DFT results

Formula  Space group  System  Method  Calculated VBM–CBM gap [eV]  observed
Ga4In3P5As2  R3m  -  HSE06  1.01  -
Zr3Pt2Si4  C2/m  ε_biax = +1.5% in the (010) plane, all other strains zero  revTPSS  0.00  -
Ta2SnO6  C2/c  20 GPa  PBEsol  1.48  -
TaWMoS6  Cm  +2% biaxial strain parallel to (001)  rev-vdW-DF2  0.00  -
K2InH5  P4/mmm  -  LDA  0.68  -
C20H8N2S4  P21/c  1 GPa  rVV10  1.79  -
AgAlS2  P3m1  -  HSE06  2.86  AgAlS2 (I-42d): band gap 3.19 eV (single crystal, 300 K, thermoreflectance)
Lu6O6SeS2  P-31m  -  HSE06  3.80  -
LuBiO3  R3c  -  PBEsol+D3(BJ)  2.89  -
AgC6F5  Cmcm  -  PBE0  4.88  -
Ca2NiAu3Ga4  P-4m2  +1.2% biaxial strain in the (100) plane  HISS  0.00  -
CoPt3  Pm-3m  uniaxially strained by -1% along [001]  r2SCAN  0.00  -